First-principles data

Calculations on Ba$_{2}$Os$_{2}$O$_{7}$ (Fd$\bar{3}$m) with HSE06 yield a theoretical VBM–CBM gap of 0.0 eV.
Calculations on Zr$_{4}$NO (I4$_{1}$md) with HSE06 yield a theoretical VBM–CBM gap of 0.0 eV.
Calculations on HfSnPtSe$_{6}$ (R3) (at 2 gigapascals) with HSE06+D3 yield a theoretical VBM–CBM gap of 1.2 eV.
Calculations on α-Bi$_{2}$O$_{3}$ (under biaxial strain of +4.5% in the (001) plane, other dimensions fixed) with r2SCAN yield a theoretical VBM–CBM gap of 2.8 eV. Measurements on unstrained Bi2O3 (P21/c) find a band gap of 2.8 eV (approximate).
Calculations on Ga5AlB2N8 (P3m1) (at 6 GPa) with mBJ yield a theoretical VBM–CBM gap of 3.7 eV.
With HSE06, we obtain for KNiGaF$_{6}$ (P312) (↑↑↓ spin order) a theoretical VBM–CBM gap of 6.6 eV.
With HSE06@PBE, we obtain for h-BN a theoretical VBM–CBM gap of 4.8 eV. Experimentally, it has a band gap of 6.4 eV (hexagonal, approximate).
Calculations on SrAg$_{3}$ (P6$_{3}$/mmc) with LDA yield a theoretical VBM–CBM gap of 0.0 eV.
With PBEsol0, we obtain for PbMn$_{2}$F$_{6}$ (P$\bar{3}$1m) (AFM, alternating (0001) planes) a theoretical VBM–CBM gap of 5.3 eV.
With SCAN0, we obtain for Ba$_{2}$HfOS$_{3}$ (Immm) ((001) in-plane biaxial strain of +1%) a theoretical VBM–CBM gap of 3.5 eV.
Calculations on NbSI$_{2}$ (C2) (at the lattice parameters of NbSBr$_{2}$) with PBE0 yield a theoretical VBM–CBM gap of 2.1 eV.
With LDA, we obtain for hcp Ru (P6$_{3}$/mmc) (shear strain of +2.25% between the [1$\bar{1}$00] and [0001] directions) a theoretical VBM–CBM gap of 0.0 eV. Measurements on unstrained Ru (hexagonal, P63/mmc) find a band gap of 0 eV (a metal, no gap).
Calculations on TaPd (P4/mmm) with PBEsol yield a theoretical VBM–CBM gap of 0.0 eV.
With HSE06, we obtain for Pb$_{3}$Zn$_{5}$S$_{8}$ (P3m1) (at the lattice parameters of Pb$_{3}$Cd$_{5}$S$_{8}$) a theoretical VBM–CBM gap of 1.1 eV.
Calculations on BaGaCuS$_{3}$ (Cmcm) (at the lattice parameters of BaScCuS$_{3}$) with HSE06 yield a theoretical VBM–CBM gap of 0.6 eV.
Calculations on ordered Zr$_{0.5}$Hf$_{0.5}$S$_{1.75}$Se$_{0.25}$ (Cm) with EV93 yield a theoretical VBM–CBM gap of 0.7 eV.
Calculations on ordered Mg$_{0.5}$Zn$_{0.5}$MoN$_{2}$ (P$\bar{3}$m1) (-3.6% [0001] uniaxial strain) with HSE06 yield a theoretical VBM–CBM gap of 1.0 eV.
With GW (G0W0@r2SCAN), we obtain for Mg$_{2}$Zn$_{4}$Se$_{5}$Te (Cm) ((100) in-plane biaxial strain of -1%) a theoretical VBM–CBM gap of 2.4 eV.
Calculations on MgCuGaTe$_{3}$ (Cm) with HSE06 yield a theoretical VBM–CBM gap of 1.2 eV.
With HSE06, we obtain for In$_{2}$NBi (P4/nmm) a theoretical VBM–CBM gap of 0.0 eV.
With r2SCAN, we obtain for Pt$_{8}$SbP$_{2}$ (C2/m) a theoretical VBM–CBM gap of 0.0 eV.
Calculations on ordered InSb$_{0.5}$As$_{0.5}$ (P$\bar{4}$m2) (-0.5% [110] uniaxial strain) with r2SCAN yield a theoretical VBM–CBM gap of 0.0 eV. Measurements on InSb0.5As0.5 (alloy, zinc blende, F-43m) find a band gap of 0.11 eV (film, 5 K, magneto-infrared transmission).
With HSEsol, we obtain for YAu2Sn2 (P4/nmm) a theoretical VBM–CBM gap of 0.0 eV.
With r2SCAN+D3(BJ), we obtain for LaAu$_{2}$Li$_{2}$ (I4/mmm) ((001) in-plane biaxial strain of +0.8%) a theoretical VBM–CBM gap of 0.0 eV.
Calculations on cubic ZnO$_{2}$ (uniaxial ε_[111] = +3%, ε$_{⊥}$ = 0) with RS-DDH (remark: doubtful: the k-points may have missed a band edge, or a crossing of bands) yield a theoretical VBM–CBM gap of 5.0 eV. In the lab, ZnO2 (Pa-3) shows a band gap of 4.6 eV (nanostructure, optical absorption).
Calculations on Pt$_{6}$GaGe (I$\bar{4}$2m) ((001) in-plane biaxial strain of -1.6%) with HISS+SOC yield a theoretical VBM–CBM gap of 0.0 eV.
Calculations on RbPbBi (P63mc) with LDA yield a theoretical VBM–CBM gap of 0.2 eV.
With HSE06+D3(BJ), we obtain for ZrMo$_{3}$S$_{5}$Te$_{3}$ (P3m1) a theoretical VBM–CBM gap of 0.0 eV.
Calculations on NbIr2 (Cmcm) with HISS yield a theoretical VBM–CBM gap of 0.0 eV.
With HSE06, we obtain for MgHg2S3 (Cm) (Cm order) a theoretical VBM–CBM gap of 1.4 eV.
With HSE06, we obtain for Nb$_{2}$TiMo (P4/mmm) (at the lattice parameters of Nb$_{2}$WMo) a theoretical VBM–CBM gap of 0.0 eV.
With vdW-DF2, we obtain for ordered InAs$_{0.2}$Sb$_{0.8}$ (R$\bar{3}$m) (at 6 gigapascals) a theoretical VBM–CBM gap of 0.0 eV.